| crystal | symmetry | case | method | remark | result | experimental value |
|---|---|---|---|---|---|---|
| ordered PdGe0.25Si0.75 | Pm | - | SevenNet-0 (machine-learned potential) | doubtful: it relaxed to a cell whose proportions differ from the given one's by over 8% | cell volume per atom 15 Å3/atom | - |
| cubic KTaO3 | - | - | LAK | - | cell volume per atom 13 Å3/atom | volume 12.69 Å³/atom (298 K, diffraction) |
| NiHgSi4 | P4/mmm | at 6 GPa | DFT (PBE) | - | DOS within ~0.2 eV of E_F 0.416 states/eV per atom | - |
| ZrTaN2 | P-6m2 | - | MACE-MPA-0 (machine-learned potential) | - | Hill-averaged shear modulus G_H 150.6 GPa; Young's modulus (Voigt–Reuss–Hill average) 385.8 GPa; C11 515.7 GPa; C12 194.3 GPa; C13 176.1 GPa; C33 517.0 GPa | - |
| Ti4CN3 | Pm-3m | - | PET-MAD-S 1.6 (machine-learned potential) | - | lowest zone-centre optic mode frequency (negative when imaginary) 216.5 1/cm | - |
| AgTe3 | Im-3m | +1.5% [111] uniaxial strain | DFT (PBE) | - | cell volume per atom 29 Å3/atom | unstrained AgTe3 (R3m): volume 28.44 Å³/atom (diffraction) |
| SrMg2Sb2 | P-3m1 | - | optB88-vdW | - | cell volume per atom 31 Å3/atom | volume 29.96 Å³/atom (diffraction) |
| fluorite-type CoSi2 | - | +0.5% (001) biaxial strain | DFT (PBEsol) | - | DOS within ~0.2 eV of E_F 0.342 states/eV per atom; average band velocity magnitude at E_F 7.499 10⁵ m/s; ΔE vs. the undeformed cell 0.440 meV per atom; average in-plane normal stress (+ tensile, − compressive) 1.170 GPa | - |